Computed values

SrZn₂O₃ (space group Cmc2₁) by r2SCAN meta-GGA -> shear modulus μ 29 GPa, Young's modulus 81 GPa
Y₃RuIn (space group Pm3̄m) by r2SCAN meta-GGA -> bulk modulus 59 GPa
wolframite-type MnMoO4 (space group P2/c) by r²SCAN+U -> atomic volume 11 Å^3/atom; vs experiment: MnMoO4 (C2/m): volume = 14.23 Å³/atom (diffraction)
In₂Te₂S (space group R3m) by r²SCAN+rVV10 -> bulk modulus 28 GPa
Co8H (space group P-3m1) by r2SCAN meta-GGA -> maximum atomic magnetic moment μ_max 1.98 μB, saturation magnetization 1.87 T, magnitude of the spin polarisation of the Fermi-level density of states 65 %, energy advantage of parallel spin alignment over the best alternative arrangement 141 meV per magnetic atom
BaAl₂H₈ (space group P4/mnc) by r2SCAN meta-GGA -> net magnetization 0.0 μ_B/atom
ordered Cd₀.₆Zn₀.₄Te₀.₂Se₀.₈ (space group Imm2), (100) surface plane by r²SCAN+rVV10 -> VBM depth below vacuum 5.9 eV
ScTaC2 (space group R-3m) by PBEsol+DMFT at 600 K with a fixed double counting, paramagnetic -> charge gap of the paramagnetic DMFT solution 0.0 eV, ratio of the DMFT effective mass to the band mass 1.01, Sommerfeld parameter γ per f.u. in dynamical mean-field theory (DMFT) 1.3 mJ/(mol K²), largest instantaneous local magnetic moment along one axis from DMFT 1.59 μB, largest PM-state long-lived site magnetic moment along one axis calculated with DMFT 0.00 μB
MnGa₆ (space group P2₁/m) by PBEsol+DMFT at 600 K with a fixed double counting -> relative DMFT spectral weight of the magnetic ions at the poorer gap edge (taken as 0 for no gap or a gap set by a wide band) 0.00 %, mean long-time local moment on manganese in dynamical mean-field theory 1.78 μB
BaSr4O5 (space group R-3m) by G0W0 with the Bethe-Salpeter equation (from r²SCAN) -> computed optical band gap (G0W0-BSE) 4.32 eV, lowest direct exciton energy (G0W0+BSE) 4.38 eV, computed exciton binding energy Eb accounted for in the optical band gap 0.60 eV
Mn₅FeCo₆ (space group Cmmm) by r2SCAN meta-GGA -> maximum atomic magnetic moment μ_max 3.18 μB, saturation magnetization 2.27 T
Ir₃Si₂ (space group P3̄m1) by r2SCAN meta-GGA -> computed bandgap energy 0.0 eV